* L10 NiMn (space group P4/mmm, no. 123): AM05 magnetization M 0.00 μ_B/atom
* SmAs2O4Br (space group P4/mmm): mBEEF magnetization M 0.62 μ_B/atom
* CuMgNaF$_{6}$ (space group P312, no. 149): HSE magnetization M 0.22 μ_B/atom
* RhMn (space group Pmma, no. 51): r²SCAN (remark: doubtful: it relaxed to a cell whose proportions differ from the given one's by over 8%) magnetization M 0.00 μ_B/atom
* Lu2Mn3NiGe4 (space group C222): GGA-PBEsol magnetization M 0.50 μ_B/atom
* Zr2FeAl3 (space group R-3m): r²SCAN magnetization M 0.28 μ_B/atom
* CoCu2In2 (space group P3m1), at 16 GPa: HSE magnetization M 0.32 μ_B/atom
* D019 SnFe$_{3}$ (space group P6$_{3}$/mmc, no. 194), -1% uniaxial strain parallel to [1$\bar{1}$00]: HSE12 magnetization M 2.23 μ_B/atom [lab value: unstrained SnFe3 (P63/mmc): saturation moment per atom 1.7 μB (single crystal, 2 K, SQUID magnetometry)]